According to r2SCAN+rVV10, RbAuUTe₃ (Cmcm) has a net magnetic moment μ of 0.00 μB/atom. According to r²SCAN, breathing pyrochlore CuInCr₄S₈ has a net magnetic moment μ of 0.00 μB/atom. According to r²SCAN, Cs₄Cu₃F₁₀ (C2) has a net magnetic moment μ of 0.18 μB/atom. According to r2SCAN+U, Sr4MoO6 (C2/c) has a net magnetic moment μ of 0.00 μB/atom. According to r2SCAN+U, Ti₃O₅F (P1̄) has a net magnetic moment μ of 0.11 μB/atom. At the r²SCAN level, Ca₆MnN₅ (P6₃/mcm) shows a net magnetic moment μ of 0.00 μB/atom. According to r2SCAN+U, BaV₄O₈ (C2/m) has a net magnetic moment μ of 0.46 μB/atom. According to r2SCAN+U, Ba₂CoSbO₆ (I4/mmm) has a net magnetic moment μ of 0.00 μB/atom. According to r2SCAN+U, AgCo(SO₄)₂ (C2/m) has a net magnetic moment μ of 0.00 μB/atom. According to r²SCAN, NiCN2 (P63/mmc) has a net magnetic moment μ of 0.00 μB/atom. At the r²SCAN level, spinel zinc thiochromite (Fd3̄m) shows a net magnetic moment μ of 0.86 μB/atom. Experiment gives ZnCr2S4 (Fd-3m) a saturation moment per atom of 0.8571 μB (single crystal, in a saturating field, 1.5 K, pulsed-field magnetisation). According to r2SCAN+U, CuNi₃O₄ (Cmmm) has a net magnetic moment μ of 0.00 μB/atom. At the r2SCAN+U level, Zn₄CoO₅ (P3m1) shows a net magnetic moment μ of 0.00 μB/atom. At the r2SCAN+U level, Ba3CrSn2O9 (C2/m) shows a net magnetic moment μ of 0.00 μB/atom. At the r²SCAN level, Sc₃P₂ (Pnma) shows a net magnetic moment μ of 0.17 μB/atom. According to r²SCAN, AgZnCr₄Se₈ (F4̄3m) has a net magnetic moment μ of 0.80 μB/atom. According to r²SCAN, La4Cu3MoO12 (P21/m) has a net magnetic moment μ of 0.00 μB/atom. According to r2SCAN+U, hematophanite-type Pb₄Fe₃O₈Br has a net magnetic moment μ of 0.00 μB/atom. According to r2SCAN+U, SnV₃O₈ (P1) has a net magnetic moment μ of 0.25 μB/atom. At the r²SCAN level, Li2Cu2O(SO4)2 (P42) shows a net magnetic moment μ of 0.00 μB/atom. According to r2SCAN+rVV10, MnAsSe4 (C2/m) has a net magnetic moment μ of 0.40 μB/atom. At the r2SCAN+U level, MgCr2O4 (Fd-3m) shows a net magnetic moment μ of 0.00 μB/atom. At the r2SCAN+U level, NbVO₄ (Cmm2) shows a net magnetic moment μ of 0.00 μB/atom. According to r2SCAN+U+rVV10, CsCoCl3 (P63/mmc) has a net magnetic moment μ of 0.00 μB/atom.